rock salt gadolinium monoarsenide by LAK → volume 26.6 Å³/atom [observed: volume = 25.08 Å³/atom (diffraction)]
hexagonal niobium disilicide by HSE06 → magnetic moment 0.08 μB/atom
BeAlSiO4(OH) in P21/c by HSEsol → isotropic shear modulus 101 GPa, isotropic Young's modulus 250 GPa, isotropic Poisson's ratio 0.240, elastic constant C11 298 GPa, elastic constant C12 89.3 GPa, elastic constant C13 107 GPa
monoclinic niobium(V) fluoride (NbF5) in C2/m by r2SCAN0 → formation energy -3.42 eV/atom [observed: formation enthalpy = -1813.8 kJ/mol (298 K)]
hexagonal barium manganese trioxide (BaMnO3) in P63mc by r2SCAN+U (remark: without LO-TO splitting) → highest zone-center phonon 667 cm-1 [observed: highest zone-centre phonon = 663 cm⁻¹ (polycrystal, 300 K, infrared reflectivity)]
corundum-type chromium sesquioxide by PBE0 → highest phonon at Γ with LO-TO splitting 756 cm⁻¹
cubic elpasolite Cs2KMnF6 by vdW-DF-cx → calculated least direct gap 0.39 eV
cubic NdPt2 in Fd-3m by PBEsol → lattice constant a 7.692 Å [observed: a = 7.694 Å (diffraction)]
orthorhombic BaSm2ZnO5 in Pnma by HSE06 (remark: of the electrons alone, at long wavelengths) → refractive index 2.02, birefringence 0.0236
cubic calcium boride (CaB6) in Pm-3m by BEEF-vdW → formation energy -0.42 eV/atom [observed: formation enthalpy = -28.6 kcal/mol (298 K)]
spinel cadmium iron oxide by r2SCANh → spin moment of Fe 4.02 μB
defect chalcopyrite cadmium gallium sulfide in I-4, at the r²SCAN equilibrium geometry by LC-ωPBE → calculated least direct gap 8.27 eV [observed: smallest direct gap = 3.25 eV (thiogallate, 300 K, forbidden transition, optical)]
BiTeI in P3m1 by revPBE+D3 → formation energy -0.34 eV/atom [observed: formation enthalpy = -82.58 kJ/mol (298 K, EMF data of Aliev and Babanly 2008)]
siderite (iron(II) carbonate) in R-3c by r2SCANh → spin moment of Fe 3.48 μB [observed: ordered moment = 5 μB (calcite type, for Fe, neutron diffraction)]
monoclinic NaCeP2Se6 in P21/c by rev-vdW-DF2 → spin moment of Ce 0.99 μB
LiBaB9O15 in R-3c by r2SCANh → calculated least direct gap 7.11 eV
α-quartz germanium(IV) oxide by vdW-DF2 → calculated least direct gap 2.69 eV [observed: band gap = 6.6 eV (hexagonal, quartz type)]
rock salt nickelous oxide by LAK → formation energy -1.40 eV/atom [observed: formation enthalpy = -239.7 kJ/mol (298.15 K)]
tetragonal iron trigallide (FeGa3) in P42/mnm by MS2 → longitudinal speed of sound 5.54 km/s, transverse speed of sound 3.24 km/s, Debye temperature 428 K [observed: Debye temperature = 382 K (single crystal, calorimetric, T^3 term of heat capacity below 3 K)]
Nb2CAs MAX phase by PBE → isotropic shear modulus 121 GPa, isotropic Young's modulus 303 GPa, isotropic Poisson's ratio 0.255, elastic constant C11 330 GPa, elastic constant C12 110 GPa, elastic constant C13 160 GPa
half-Heusler HfCoSb in F-43m by BEEF-vdW → lattice constant a 6.085 Å [observed: a = 6.038 Å]
Cu3SbSe3 in Pnma by r2SCAN+D3 → calculated least direct gap 0.90 eV
C14 ScMn2 in P63/mmc by rev-vdW-DF2 → spin moment of Mn 1.30 μB
full-Heusler Ni2HfSn in Fm-3m by MS2 → volume 14.7 Å³/atom [observed: volume = 15.19 Å³/atom (diffraction)]